formula; space group; observed; theory; result
LiMg11HgAu5Al6O24; P-1; -; r2SCAN with independent particles and HSE06's gap, at 589 nm; "birefringence at 589 nm (if below the direct band gap) 0.439; sub-direct-gap refractive index n(589 nm) 2.40"
cubic perovskite BaFeO3; -; bulk modulus = 120 GPa (powder X-ray diffraction in a diamond-anvil cell to 50 GPa); r2SCAN+U; B_0 149 GPa